Calculated properties

SOGGA gives Co2PtPd in Pmmm (on the lattice of Co2PtCu) a density of states within about 0.2 eV of the Fermi energy of 1.007 states/eV per atom, an average vF of 3.529 10⁵ m/s, an electron spin polarization in an energy window around EF of -61.61 %, a maximum atom-resolved spin moment of 1.747 μ_B, a MCA energy (positive for easy-axis anisotropy) of 0.332 meV per atom and a Ku of 4.492 MJ/m³.

MACE-MPA-0 (machine-learned potential) gives CoNi2Ge4 in C2/m a V/N of 14.5 Å3/atom.

vdW-DF predicts that LaNiCoSn2 in P4/nmm has a magnetization M of 0.12 μB per atom.

DD-RSH-CAM predicts that CoTeCl in C2/m has a computed Eg^dir of 2.184 eV.

DFT (PBEsol) predicts that Pr2O2S in P-3m1 (+0.5% biaxial strain in the (11-20) plane) has an a of 3.895 angstrom, a c of 6.713 angstrom, a mass per unit volume of 6.538 g/cm^3, a mean nearest-neighbour distance of 2.442 angstrom, a minimum first-shell distance around Pr of 2.323 angstrom and a longest Pr bond length in the first coordination shell of 2.357 angstrom. Experimentally, unstrained Pr2O2S (P-3m1) has a density of 6.21 g/cm³ (293 K). Experimentally, unstrained Pr2O2S (hexagonal, P-3m1) has a = 3.974, c = 6.825 Å.

hybrid DFT (HSE06) predicts that TaHf2S3Se3 in Cm has a density of states within about 0.2 eV of the Fermi energy of 0.239 states/eV per atom.

DFT (PBEsol) gives KGeBiI6 in P312 a c33 of 10.02 GPa, a c44 of 4.15 GPa, a VRH Poisson's ratio of 0.336, a longitudinal wave speed cL in a polycrystal of 1.875 km/s, a speed of sound (shear waves, polycrystal) of 0.932 km/s and a Debye characteristic temperature from elastic data of 88.65 K.

rev-vdW-DF2 predicts that SbGaSeTe2 in R3m (at 2 GPa) has a density of states within about 0.2 eV of the Fermi energy of 0.217 states/eV per atom.

hybrid DFT (HSE06) gives Ga2AlB2P5 in R3m (+2% uniaxial strain along [0001]) a computed Eg of 1.38 eV.

MS1 gives La2AsBi in P4/mmm a density of states within about 0.2 eV of the Fermi energy of 0.086 states/eV per atom.

DFT-LDA gives Pd4Cu3Ge in I4/mmm (remark: doubtful: it includes the strain energy of another functional's geometry) a heat of formation of -0.27 eV atom⁻¹.

PBEsol+DMFT predicts that Nb4W2CoNi in R-3m (-1% biaxial strain in the (0001) plane) has a largest instantaneous d-electron local moment of 1.734 μ_B.

DFT (PBEsol) gives FrAgCu2S2 in C2/c (P-1 order) (remark: doubtful) an effective mass of electrons of 0.45 m_e.

PET-OMAD-S (machine-learned potential) predicts that Ga3NBi2 in P4/mmm has a heat of formation of 0.48 eV atom⁻¹.

optB88-vdW predicts that Ni5GeAs in P4/mmm has a density of states within about 0.2 eV of the Fermi energy of 0.602 states/eV per atom.

rev-vdW-DF2 gives Cl in Cmce (at 6 GPa) a minimum optical phonon frequency ω_min at the Γ point (imaginary modes negative) of 70.20 1/cm.

DFT (r2SCAN) predicts that NiSe2 in Pbca (remark: doubtful: it includes the strain energy of another functional's geometry) has a heat of formation of -0.25 eV atom⁻¹. Experiment gives NiSe2 (Pa-3) a formation enthalpy of -109 kJ/mol (give or take 0.044, at 298 K).

PET-OMat-S (machine-learned potential) predicts that Cr3SnO8 in P2 (remark: without LO-TO splitting) has a top zone-centre optical mode of 675 1/cm.

DFT (PBEsol) predicts that CsPtO6I in P312 (remark: doubtful) has a mean nearest-neighbour distance of 2.060 angstrom and an a of 5.206 angstrom.

DFT (r2SCAN) predicts that CePt2Zn3 in P6/mmm has a V/N of 17.5 Å3/atom.

r2SCAN-L gives Hf5TaAlC3 in P3m1 (remark: doubtful: it includes the strain energy of another functional's geometry) a heat of formation of -0.55 eV atom⁻¹.

OFR2 predicts that Zr5C4O in R-3m (remark: doubtful: it includes the strain energy of another functional's geometry) has a heat of formation of -1.41 eV atom⁻¹.

HSE06+D3(BJ) predicts that Pt5PdS12 in C2/m (+1.6% uniaxial strain along [100]) has a computed Eg of 1.17 eV.

hybrid DFT (HSE06) gives AgCuHgSnSe4 in Ama2 a density of states within about 0.4 eV of the Fermi energy of 0.100 states/eV per atom.

DFT (PBEsol) predicts that Ta2HfVC3 in Cm has a density of states within about 0.2 eV of the Fermi energy of 0.415 states/eV per atom.

B3LYP predicts that AgCuHgGeTe4 in I-4 has a computed Eg of 0.48 eV.

DFT (r2SCAN) predicts that Al2SeS in P2/m has a speed of sound (shear waves, polycrystal) of 2.577 km/s and a Debye characteristic temperature from elastic data of 293.1 K.

DFT (r2SCAN) gives PbZnTe2 in R-3m a heat of formation of -0.33 eV atom⁻¹.

DFT (r2SCAN) predicts that Ti2Ni7 in C2/m has a density of states within about 0.2 eV of the Fermi energy of 0.926 states/eV per atom.

vdW-DF-cx predicts that Na4ZnP2 in R-3m (remark: doubtful: it includes the strain energy of another functional's geometry) has a heat of formation of -0.36 eV atom⁻¹.

DFT (r2SCAN) gives Al4B3P7 in Imm2 a computed Eg of 1.03 eV.

PBEsol+SOC gives TaMoCo6 in I4mm a computed Eg of 0.00 eV.